First-principles data

tetragonal lithium magnesium titanium selenide Li2MgTiSe4 (I-4, No. 82) by LDA => volume per atom 23.5 Å³ per atom
orthorhombic ordered Sn0.6Si0.4 (Imm2, No. 44) by HSE06 => volume per atom 28.5 Å³ per atom
trigonal calcium tin fluoride CaSnF6 (P312, No. 149), at 8 GPa by PET-OMat-S (machine-learned potential) => volume per atom 13.5 Å³ per atom
rhombohedral intermetallic Ca4Ga2Al (R-3m, No. 166) by r2SCAN => E_form -0.33 eV/atom
hexagonal intermetallic ZrAuAl (P63/mmc, No. 194), -3% uniaxial strain along [11-20] by HSE06 => N(E) within ~0.2 eV of EF 0.317 states/eV per atom, strain-induced change in total energy 11.26 meV/atom, stress along the uniaxial loading direction (positive for tension) -6.745 GPa
tetragonal At2CsFr (P4/mmm, No. 123), -1.6% biaxial strain in the (001) plane by PBEsol => static εr 7.8
orthorhombic intermetallic RhCu2Al4 (Cmmm, No. 65) by PET-OMat-S (machine-learned potential) (remark: without LO-TO splitting) => top zone-centre optical mode 367 cm⁻¹
BaRaPb2F8 (P4/mmm) by HSE06 => mass per unit volume 6.714 g/cm³, mean nearest-neighbour distance 2.624 Å, a 6.123 Å, length of lattice vector c 6.132 Å, average nearest-neighbor distance around Ra (CN = 8) 2.722 Å, average nearest-neighbor distance around Pb (CN = 8) 2.609 Å
Ca3SiO (Imma), +2% biaxial strain in the (001) plane, other dimensions held by HSE06 => calculated Eg (direct) 0.617 eV, strain-induced change in total energy 7.957 meV/atom, average in-plane normal stress (+ tensile, − compressive) 2.920 GPa; vs experiment: unstrained Ca3SiO (Imma): band gap 0.87 eV (powder, diffuse reflectance)
cubic intermetallic NbPtGa (F-43m, No. 216) by HSE06 => calculated Eg 1.09 eV
tetragonal beryllium lead nitride BePbN2 (I-42d, No. 122), on the lattice of BeGeN2 by DD-RSH-CAM+SOC => calculated Eg 1.75 eV
tetragonal silver copper iodide AgCu2I4 (P-42m, No. 111), +1.2% biaxial strain in the (001) plane by HSE06 => calculated Eg 0.00 eV
NiPt (Pm-3m), on the lattice of NiAl by SevenNet-0 (machine-learned potential) (remark: without LO-TO splitting) => top zone-centre optical mode 197 cm⁻¹
tetragonal intermetallic Ti6CoCuRh4 (I4/mmm, No. 139) by PBEsol => N(E) within ~0.4 eV of EF 1.163 states/eV per atom, spin polarisation in the vicinity of the Fermi level 6.22 %, maximum zone-centre phonon frequency ω_max of the modelled cell 277.1 cm⁻¹
In2BP3 (I-4m2) by r2SCAN => E_form -0.04 eV/atom
orthorhombic BeCd3Se2Te2 (Pmm2, No. 25) by r2SCAN => min. optical phonon freq. at Γ (imag. as negative) 29.75 cm⁻¹